MgTi2Zn (P4mm) | GGA-PBEsol | lowest optical phonon frequency at Γ (imaginary shown as negative): 138.9 1/cm | phonon-limited basal-plane resistivity at 300 K: 77.36 micro-ohm cm | 300 K lattice-scattering resistivity along c: 94.08 micro-ohm cm | λ: 0.933
Cu₆SnTeSe₄S₄ (Imm2, No. 44) | HSE | formation energy from the elements: -0.2 eV per atom
Ta3AlC2 (P63/mmc), +1% uniaxial strain along [1-100] | AM05 | DOS within ~0.4 eV of EF: 0.202 states/eV per atom
TiCu₃S₄ (I4̄2m, No. 121) | GGA-PBEsol | elastic stiffness constant C33: 107.4 GPa | elastic stiffness constant C44: 14.94 GPa | isotropic Poisson ratio (VRH): 0.444 | aggregate compressional wave velocity VP: 4.983 km/s | isotropic aggregate VS: 1.580 km/s | elastic Debye temperature θD: 204.9 K
InGaAl₆N₈ (P3m1, No. 156) | GGA-PBEsol | compression modulus: 188 GPa
TiAgAl (P63/mmc) | PET-OMat-S (machine-learned potential) | formation energy from the elements: -0.2 eV per atom
Y₃Au₃Ag₃Al₂Ga (Imm2, No. 44), +3.6% strain applied along the [001] axis | GGA-PBEsol | lowest optical phonon frequency at Γ (imaginary shown as negative): 10.19 1/cm
TaTi₃CN₃ (P3m1, No. 156), lattice fixed to that of TaW₃CN₃ | GGA-PBEsol | calculated energy band gap: 0.0 eV
2H delafossite copper(I) gallium oxide | r2SCAN+D3(BJ)-ATM | volume: 11 A^3/atom; vs expt.: CuGaO2 (R-3m): volume 11.32 Å³/atom (diffraction)
SnPbGe₂CSi₃ (Pm, No. 6) | LDA (remark: doubtful) | DOS within ~0.4 eV of EF: 0.294 states/eV per atom
Sc₄GaC₂Sb (P6̄m2, No. 187) | GGA-PBEsol (remark: doubtful: the average over energy may be far from the value at the Fermi level itself, and can even change the other way) | DOS within ~0.2 eV of EF: 0.409 states/eV per atom
BaSrAu₂Ga₂Sn₄ (Amm2, No. 38) | GGA-PBEsol (remark: without LO-TO splitting) | highest optical phonon frequency at Γ: 204 1/cm
In₂Al₃As₂Sb₃ (R3m, No. 160), (0001) plane strained biaxially by -4.5% | evGW@r2SCAN | calculated Eg^dir: 1.290 eV
PtCd₃ (P4/mmm, No. 123) | BEEF-vdW | volume: 21 A^3/atom
NaAlI4 (I-4) | PET-OMAD-S+D3(BJ) (machine-learned potential) | volume: 39 A^3/atom; vs expt.: NaAlI4 (Pnma): volume 41.29 Å³/atom (diffraction)
K₃Na₆As₂P (Immm, No. 71) | r²SCAN | calculated energy band gap: 1.3 eV
InGaTe₂ (P3m1, No. 156) | PET-OMat-S+D3(BJ) (machine-learned potential) | formation energy from the elements: -0.3 eV per atom
BaPdTe₂ (I4̄m2, No. 119) | GGA-PBEsol | elastic stiffness constant C13: 43.52 GPa | elastic stiffness constant C33: 77.45 GPa | elastic stiffness constant C44: 20.79 GPa | free-carrier plasma energy averaged over all directions: 2.927 eV | Drude plasma frequency for light polarized in the basal plane: 3.033 eV | unscreened plasma frequency along c: 2.703 eV
SrNiO3 (P63mc) | GGA-PBEsol | mh* (harmonic average over directions): 3.719 m_e | G_Hill: 25.48 GPa | polycrystalline Young's modulus (Hill): 69.39 GPa | elastic stiffness constant C11: 165.8 GPa | elastic stiffness constant C12: 51.87 GPa
Nb₄Ru₃Al (P4/mmm, No. 123) | AM05 | volume: 16 A^3/atom
L12 VRh₃, +1.2% strain applied along the [001] axis | LDA | lowest optical phonon frequency at Γ (imaginary shown as negative): 134.5 1/cm
MgWRh₂ (P4/mmm, No. 123), (100) plane strained biaxially by +4.5% | PET-OMAD-S (machine-learned potential) | energy difference ΔE with respect to the unstrained lattice: 56.54 meV per atom | mean in-plane stress σ∥ (positive = tensile): 12.56 GPa
Hf₂CoN (Cmcm, No. 63), -1.6% strain applied along the [010] axis | PET-MAD-S 1.6 (machine-learned potential) | energy difference ΔE with respect to the unstrained lattice: 2.921 meV per atom | uniaxial stress (tension positive): -4.280 GPa
Cu2Sb-type manganese aluminum germanide (P4/nmm, No. 129), at p = 10 GPa | PBEsol+DMFT | largest persistent d-electron local moment in the paramagnet: 1.885 μ_B | largest equal-time local magnetic moment of any d shell: 2.523 μ_B
GaAl₃PAs₃ (Pmm2, No. 25) | LDA | volume: 22 A^3/atom
TaHf₂W₃ (P4/mmm, No. 123) | r²SCAN | DOS within ~0.2 eV of EF: 1.243 states/eV per atom
Sr4O3 (P-43m) | r²SCAN | volume: 27 A^3/atom
WVSiGe (Pmm2, No. 25), lattice fixed to that of WTiSiGe | r²SCAN | resistivity ρ at 300 K: 33 micro-ohm cm
LiHg₂BSe₄ (I4̄, No. 82), (001) plane strained biaxially by +3% | r²SCAN (remark: doubtful) | εs: 20
Rb3Ag2AuCl6 (C2/m), on the lattice of K3Ag2AuCl6 | HSE (remark: without LO-TO splitting) | highest optical phonon frequency at Γ: 353 1/cm
CoNiW₂P₄ (P3̄m1, No. 164) | rev-vdW-DF2 | DOS within ~0.2 eV of EF: 0.332 states/eV per atom
boron subphosphide (R3̄m, No. 166), at p = 10 GPa | GGA-PBEsol (remark: without LO-TO splitting) | highest optical phonon frequency at Γ: 1118 1/cm